| compound | space group | case | theory | remark | result | measured |
|---|---|---|---|---|---|---|
| AuPtSb$_{2}$ | P$\bar{3}$m1 | - | DFT-r2SCAN | - | enthalpy of formation -0.25 eV/atom | - |
| HfCs$_{2}$I$_{3}$Cl$_{3}$ | Fmm2 | - | TASK | - | computed direct band gap 3.465 eV | - |
| Pt$_{5}$Dy$_{2}$Si$_{2}$ | P4/mmm | - | DFT-PBEsol | - | volumetric mass density 14.88 g/cc; mean distance to the closest neighbouring atom 2.578 Å; length of lattice vector a 4.113 Å; c-axis lattice parameter 8.951 Å; mean distance between the Dy site and its first-shell neighbors 3.049 Å | - |
| Y$_{2}$BaSe$_{3}$ | P$\bar{3}$m1 | C2/m order | DFT-r2SCAN | - | computed band gap E$_{g}$ 0.00 eV | - |
| P | R-3m | - | DD-r2SCANH | - | computed direct band gap 4.934 eV | P (A17, Cmce): band gap 0.3 eV |
| Al$_{6}$N$_{2}$P$_{3}$As | Cm | - | PET-OMat-S (machine-learned potential) | - | enthalpy of formation -0.66 eV/atom | - |
| Mo$_{2}$VS$_{4}$ | C2/m | +2.4% uniaxial strain along [001] | SevenNet-l3i5 (machine-learned potential) | - | mean atomic volume 16.4 Å³/atom | unstrained Mo2VS4 (C2/m): volume 16.03 Å³/atom (diffraction) |
| AgCu$_{2}$RhMg$_{4}$ | R$\bar{3}$m | - | SevenNet-0 (machine-learned potential) | - | mean atomic volume 16.1 Å³/atom | - |
| Ru$_{8}$Ta | I4/mmm | -0.5% uniaxial strain along [001] | DFT-r2SCAN | - | mean atomic volume 14.1 Å³/atom | - |
| Mn$_{2}$Li$_{14}$O$_{9}$ | P$\bar{3}$ | - | PBEsol+U | - | magnetic moment per atom 0.40 μ_B/atom | - |
| Ca2AuO2Cl | R-3m | +2% biaxial strain in the (0001) plane | DFT-HSE06 | - | m$_{e}$* 0.54 m_e | - |
| InAl3BAs5 | R3m | +1.5% shear strain between [11-20] and [1-100] | mBEEF | doubtful: the k-mesh, or the interpolation on it, may be too coarse | E(ε) − E(0) 0.566 meV atom⁻¹; shear stress σ$_{s}$ 0.600 GPa | - |
| t-ZrO$_{2}$ | - | - | DFT-PBEsol | - | mean atomic volume 11.1 Å³/atom | volume 11.16 Å³/atom (diffraction) |
| Ag$_{5}$Sc | C2/m | +1% biaxial strain in the (010) plane | HSEsol | - | computed band gap E$_{g}$ 0.00 eV | - |
| Cu$_{5}$In$_{4}$Co | P3m1 | on the lattice of CoAg4Cu5 | DFT (LDA) | - | computed band gap E$_{g}$ 0.00 eV | - |
| VSi$_{4}$C$_{4}$Sn | Cm | - | rMS-RPBEl | doubtful: it includes the strain energy of another functional's geometry | enthalpy of formation 0.22 eV/atom | - |
| PtCo$_{5}$TaTi | Pmm2 | - | DFT-PBEsol | without LO-TO splitting | highest Γ-point phonon frequency 286 1/cm | - |
| NiVGe | I4/mmm | on the lattice of TiVGe | DFT-r2SCAN | - | mean distance to the closest neighbouring atom 2.541 Å; mean Ni-site bond distance (CN = 5) 2.582 Å | - |
| SnWSr$_{4}$O$_{8}$ | P4/mmm | +3% uniaxial strain along [100] | DFT-r2SCAN | - | density of states N(E) averaged over approximately E$_{F}$ ± 0.4 eV 0.214 states/eV per atom; E(ε) − E(0) 8.833 meV atom⁻¹; uniaxial stress (+ tensile, − compressive) 6.218 GPa | - |
| Zr$_{2}$Sc$_{3}$N$_{4}$ | R$\bar{3}$m | - | DFT-r2SCAN | - | enthalpy of formation -1.88 eV/atom | - |
| InMgPd$_{8}$Pt$_{2}$Ge$_{2}$ | I4/mmm | +3.6% biaxial strain in the (001) plane | DFT-r2SCAN | - | (001) out-of-plane strain -4.509 % | - |
| BiMnCa$_{2}$O$_{6}$ | C2/m | -2.4% uniaxial strain along [010], other dimensions held | MACE-MPA-0 (machine-learned potential) | - | E(ε) − E(0) 5.255 meV atom⁻¹; uniaxial stress (+ tensile, − compressive) -5.505 GPa | - |
| UMn2Ge2 | I4/mmm | - | DFT-HSE06 | - | magnetic moment per atom 1.98 μ_B/atom | saturation moment per atom 1.23 μB (single crystal, pulsed-field magnetisation along the easy c axis) |
| Mn$_{2}$NbZr | I4$_{1}$/amd | spins alternating (001) planes | DFT-PBEsol | - | magnetic moment per atom 0.00 μ_B/atom | - |
| C$_{10}$H$_{14}$O$_{4}$Pt | P$\bar{1}$ | -1.6% biaxial strain in the (001) plane | HSE06+D3 | - | length of lattice vector a 5.695 Å; b lattice parameter 6.775 Å; c-axis lattice parameter 7.929 Å; volumetric mass density 2.464 g/cc; mean distance to the closest neighbouring atom 1.171 Å; shortest bond length from Pt to its first coordination sphere 1.978 Å | C10H14O4Pt (P-1): a = 5.724, b = 7.075, c = 7.942 Å (single crystal, 200 K, single-crystal X-ray diffraction, on the paper's own axes) |
| Pb$_{4}$MgSSe$_{4}$ | I4/m | +1% biaxial strain in the (001) plane, other dimensions held | DFT-HSE06 | - | hole effective mass (harmonic mean over directions) 0.221 m_e; E(ε) − E(0) 2.128 meV atom⁻¹; average in-plane stress (σ$_{xx}$ + σ$_{yy}$)/2 (tensile > 0) 1.245 GPa | - |
| ordered Si$_{0.2}$Ge$_{0.8}$ | R$\bar{3}$m | -2% biaxial strain in the (11-20) plane | DFT-HSE06 | - | computed band gap E$_{g}$ 0.67 eV | unstrained Si0.2Ge0.8 (diamond, random alloy, Fd-3m): band gap 0.85 eV (300 K) |
| BiNa$_{2}$Cs | Fm$\bar{3}$m | - | DFT-r2SCAN | - | m$_{e}$* 0.07 m_e | - |
| PbGe$_{3}$ | P$\bar{4}$m2 | +1% biaxial strain in the (110) plane | WC | - | density of states N(E) averaged over approximately E$_{F}$ ± 0.2 eV 0.124 states/eV per atom | - |
| TaNa$_{2}$CsSe$_{3}$O | Cm | at 3 GPa | DFT (LDA) | doubtful | m$_{e}$* 1.54 m_e | - |
| Cd$_{2}$Sr$_{2}$As$_{3}$ | C2/m | - | DFT-r2SCAN | - | enthalpy of formation -0.93 eV/atom | - |
| WNbS$_{2}$Se$_{2}$ | P$\bar{3}$m1 | - | HSE06+D3(BJ) | - | enthalpy of formation -0.95 eV/atom | - |